Computed values

compound  symmetry  system  experiment  theory  theoretical band gap [eV]
Si  C2/m  +2% uniaxial deformation along [100]  unstrained Si (diamond, Fd-3m): band gap 1.11 eV (298 K)  PBEsol  0.22
Cs2LiSb  F-43m  -  -  HSE06  1.45
alpha-AgGaO2  R-3m  -3% (0001) biaxial strain, out-of-plane dimension fixed  unstrained AgGaO2 (R-3m): optical gap 2.38 eV (optical onset)  HSE06  2.12
CdSe  R3m  -  CdSe (phase not stated): band gap 1.74 eV (direct, approximate)  r2SCAN0  2.47